PET-OMAD-S (machine-learned potential) gives ordered Si0.4Ge0.6 [C2/m, no. 12] a formation energy per atom of 0.0 eV/atom. HSE06 gives iron monoboride [Cmcm, no. 63] (remark: doubtful) a formation energy per atom of -0.1 eV/atom. Experimentally, FeB (Pnma) has a formation enthalpy of -71.2 kJ/mol (powder, 298 K). r2SCAN+rVV10 gives Sc3N [R-3c, no. 167] (remark: doubtful: it includes the strain energy of another functional's geometry) a formation energy per atom of -1.0 eV/atom. PET-MAD-S 1.6 (machine-learned potential) predicts that Ga2Pt2ScSr [P-3m1, no. 164] has a formation energy per atom of -1.0 eV/atom. r2SCAN+rVV10 gives caesium ozonide [P2_1, no. 4] a formation energy per atom of -0.7 eV/atom. r²SCAN gives WHf2N3 [Immm, no. 71] a formation energy per atom of -1.2 eV/atom. LDA predicts that ZrPd2In [Fm-3m] has a formation energy per atom of -0.8 eV/atom. RPA@r2SCAN gives Bi2PS [R-3m, no. 166] (remark: doubtful: it includes the strain energy of another functional's geometry) a formation energy per atom of 0.0 eV/atom. SevenNet-l3i5 (machine-learned potential) predicts that SrRbCsTe2O8 [R3m, no. 160] has a formation energy per atom of -1.5 eV/atom. MACE-MPA-0 (machine-learned potential) predicts that PtMnTaTi [F-43m, no. 216] has a formation energy per atom of -0.4 eV/atom. r²SCAN predicts that RuTaNbC [P-6m2, no. 187] has a formation energy per atom of -0.5 eV/atom. r²SCAN gives PbBaBO3Br [P3, no. 143] a formation energy per atom of -2.4 eV/atom.